Calculations on goslarite (ZnSO4·7H2O) with DFT (LDA) yield a c33 of 47.5 GPa, a c44 of 14.9 GPa and a c66 of 22.5 GPa.
Calculations on PbHfO3 in Pbam with vdW-DF-cx yield a shear modulus of a randomly oriented polycrystal of 77.2 GPa, an orientation-averaged Young's modulus of 196 GPa, an isotropic Poisson ratio ν of 0.267, a c11 of 217 GPa, a c12 of 99.8 GPa and a c13 of 64.0 GPa.
With BLYP, we obtain for MnP-type nickel monosilicide in Pnma, No. 62 a bulk modulus B of 134 GPa. Measurements on it find a bulk modulus of 165 GPa (powder, 300 K, synchrotron X-ray diffraction in a diamond anvil cell).
Calculations on B2 cesium chloride with r2SCAN-L yield a computed minimum vertical gap between the valence and conduction bands of 5.62 eV. When it is measured, the band gap is 8.4 eV (approximate, exciton absorption not clearly separated, optical absorption).